Compound	Space group	System	measured	Method	Remark	Volume [A^3/atom]
SnPb4S3Se2	I4/mmm	-	-	PBEsol	-	26
SnPb$_4$Se$_5$	R-3m	uniaxially strained by +2.4% along [1-100]	-	GFN1-xTB (tight binding)	-	25
Hf$_3$Zr$_3$Ge$_2$Si	P-62m	-	-	PET-OMat-S (machine-learned potential)	-	20
CoPdN3	R3c	-	-	PBEsol	-	9
ordered Ga$_{0.2}$Al$_{0.8}$P	I-4m2	-	-	PBEsol	-	20
Ag$_2$HgSiSSe$_3$	Cm	-	-	r²SCAN	-	25
TiPtSi$_2$	Pmmm	uniaxially strained by -3% along [010]	-	LAK	-	14
Au$_2$CuIn	P4/mmm	-	-	PET-OMAD-S (machine-learned potential)	-	17
Cr$_3$Te$_2$Se$_2$	C2/m	spin-restricted	-	PBEsol	-	18
Pt$_3$Se$_4$Te$_2$	Cm	external pressure of 1.5 GPa	-	rev-vdW-DF2	-	21
ordered ZnS$_{0.5}$Se$_{0.5}$	Cmc2$_1$	-	-	r²SCAN	-	21
indium oxide	C2/m	-	In2O3 (R-3c): volume 12.61 Å³/atom (diffraction)	r²SCAN	-	12
GaFe	Pm-3m	-	GaFe (R-3m): volume 13.33 Å³/atom (diffraction)	LAK	doubtful: it relaxed to a cell whose proportions differ from the given one's by over 8%	14
thiourea (CH4N2S)	Pnma	at 4 GPa	CH4N2S (Pnma) at ambient pressure: volume 11.27 Å³/atom (diffraction)	HSE06+D3	-	9
YScGaN3	Imm2	at 5 GPa	-	PBEsol	-	11
wolframite-type magnesium tungstate	-	uniaxially strained by -1% along [010]	unstrained MgWO4 (P2/c): volume 11.00 Å³/atom (diffraction)	r²SCAN	-	11
beta-cristobalite silica	I-42d	-	SiO2 (P3221): volume 12.56 Å³/atom (298 K, diffraction)	non-SCC DFTB (tight binding)	-	14
Cd5ZnS3Se3	P3m1	-	-	MACE-MPA-0 (machine-learned potential)	-	27
AgNiS2	P63/mmc	-	-	MACE-MPA-0 (machine-learned potential)	-	18
Pt$_4$NiHg	P4/mmm	-	-	MACE-MPA-0 (machine-learned potential)	-	16
ordered Sc$_{4.5}$Al$_{1.5}$N	P-3m1	external pressure of 16 GPa	-	MACE-MPA-0 (machine-learned potential)	-	16
MgMnRh2	Fm-3m	-	-	BLYP	not the ground state	15
Sr2Cu2ZnO2Se2	I4/mmm	-	-	PBEsol	-	16
WCu$_4$	R-3m	-	-	EAM (force field)	-	14
lanthanum fluorosulfide	P4/nmm	+1% isotropic strain within the (001) plane	unstrained LaSF (P4/nmm): volume 19.09 Å³/atom (diffraction)	LDA	-	18
CrAg$_3$	I4/mmm	-	-	r²SCAN	-	17
ScAgSe$_2$	C2/m	-	-	r²SCAN	-	24
TiW2Al6	C222	-	-	EAM (force field)	doubtful: it relaxed to a cell whose proportions differ from the given one's by over 8%	17
Nb$_2$MoNi	Fm-3m	-	-	r²SCAN	-	16
Ti6IrBi	Pm-3	-	-	r²SCAN	-	17
beta-krypton difluoride	-	external pressure of 1 GPa	-	r2SCAN+D3(BJ)	-	18
CIN	R3m	at 1 GPa	-	r2SCAN+D3(BJ)	-	23